Computed values

ordered Al0.5Ga0.5Sb0.5As0.5 (space group No. 25) / DFT-PBE / volume 26.8 Å³ per atom
PdAs2 (space group Pa-3) / DFT-PBE / volume 18.7 Å³ per atom; vs experiment: volume = 17.87 Å³/atom (diffraction)
ordered W0.5Mo0.5Se1.5Te0.5 (space group No. 31) / PET-OMat-S+D3(BJ) (machine-learned potential) / volume 21.1 Å³ per atom
ordered Sn0.5Ge0.5Se0.5Te0.5 (space group No. 160) / DFT-PBE / volume 28.3 Å³ per atom
ordered Mg0.25Zn0.75O (space group No. 215) / DFT (LDA) / volume 11.4 Å³ per atom
Zn2MgO3 (space group No. 8) / DFT (LDA) / volume 11.5 Å³ per atom
SiO2 (space group P6422) / DFT-PBE / volume 14.0 Å³ per atom; vs experiment: volume = 13.23 Å³/atom (diffraction)
GaAlInScO6 (space group No. 146) / WC / volume 10.5 Å³ per atom